monoclinic Zn3Ge3P3Sb2As (space group Cm) / SG4 / volume: 22.7 Å³ per atom
trigonal ordered Mg0.5Zn0.5S (space group P3m1), ε_biax = +1.2% in the (0001) plane / PBEsol / volume: 21.1 Å³ per atom
tetragonal CdGeBi2 (space group I-42d) / PBEsol / volume: 34.2 Å³ per atom
t-hafnium(IV) oxide, -1% uniaxial strain parallel to [110] / PBEsol / volume: 10.9 Å³ per atom; vs expt.: unstrained HfO2 (P21/c): volume 11.53 Å³/atom (diffraction)
rhombohedral Na2CaSnCl6 (space group R3) / PET-OMAD-S (machine-learned potential) / volume: 26.7 Å³ per atom
rhombohedral Sr2PdSe (space group R-3m) / PBEsol / volume: 29.4 Å³ per atom
monoclinic Au2Ag5 (space group C2/m) / r²SCAN+rVV10 / volume: 17.0 Å³ per atom
tetragonal ordered Cd0.75Hg0.25TlCl (space group I-42m), ε_biax = +1.2% in the (001) plane / PET-OMat-S (machine-learned potential) / volume: 32.3 Å³ per atom
tetragonal Sc3ZnAl2 (space group P4/mmm) / SCAN+rVV10 / volume: 18.7 Å³ per atom
tetragonal selenious anhydride (space group P41212) / PBEsol / volume: 14.3 Å³ per atom; vs expt.: SeO2 (P42/mbc): volume 14.65 Å³/atom (173 K, diffraction)
tetragonal Rb2CdO2 (space group I4/mmm) / PBEsol / volume: 23.9 Å³ per atom
Y6SnSiC2 (space group Fm-3m) / PBEsol / volume: 22.0 Å³ per atom
orthorhombic ordered PbSnSeS0.5Te0.5 (space group Pmmm) / r²SCANh / volume: 28.9 Å³ per atom
tetragonal Ir3Ge (space group I4/mcm) / MS1 / volume: 13.9 Å³ per atom
In3Bi2 (space group C2/m) / r2SCAN / volume: 32.9 Å³ per atom
orthorhombic Ru2CuAl3 (space group Cmmm), P = 5 GPa / SOGGA / volume: 12.7 Å³ per atom